{"compound": "iron copper oxide FeCuO", "space_group": "P4/nmm, #129", "system": "nanosheet, N = 2 layers", "method": "HISS", "remark": "not the ground state", "computed band gap [eV]": 0.00}
{"compound": "titanium vanadium nitride Ti4VN4", "space_group": "I4/m, #87", "method": "r²SCAN+D3(BJ)", "computed band gap [eV]": 0.00}
{"compound": "SnCdAsSb", "space_group": "Cc, #9", "system": "(010) face, t_film = 17.9 Å", "method": "HSEsol", "computed band gap [eV]": 0.78}
{"compound": "Zn5CdS2SeTe3", "space_group": "Cm", "method": "GW (G₀W₀@r²SCAN)", "computed band gap [eV]": 1.97}
{"compound": "Cr-Mo-Au compound Cr2MoAu12", "space_group": "I4/m, #87", "method": "DFT-LDA", "computed band gap [eV]": 0.00}
{"compound": "gadolinium manganese silicide GdMn2Si2", "space_group": "I4/mmm, #139", "method": "r2SCAN meta-GGA", "computed band gap [eV]": 0.00}
{"compound": "barium calcium bromide BaCa2Br6", "space_group": "P-31m, #162", "method": "r²SCAN+D3(BJ)+SOC", "computed band gap [eV]": 5.32}
{"compound": "ZrSeHI", "space_group": "R3m, #160", "system": "nanosheet, 1-layer", "method": "HSE06+D3(BJ)", "computed band gap [eV]": 2.58}
{"compound": "Ni-Cu compound Ni7Cu3", "space_group": "C2/m, #12", "system": "(110) face, t_film = 10.1 Å", "method": "HSEsol", "computed band gap [eV]": 0.00}
{"compound": "scandium zirconium nitride Sc2ZrN2", "space_group": "R-3m, #166", "system": "(11-20) face, t_film = 8.0 Å", "method": "HSE06 hybrid DFT", "computed band gap [eV]": 0.00}
{"compound": "barium zirconium nitride BaZrN2", "space_group": "P4/nmm, #129", "method": "GLLB-SC", "computed band gap [eV]": 2.56, "expt.": "band gap 1.97 eV (polycrystal, optical absorption edge)"}
{"compound": "Pt-Ni-Zn compound Pt2NiZn", "space_group": "I4/mmm, #139", "method": "PBEsol+DMFT", "computed band gap [eV]": 0.00}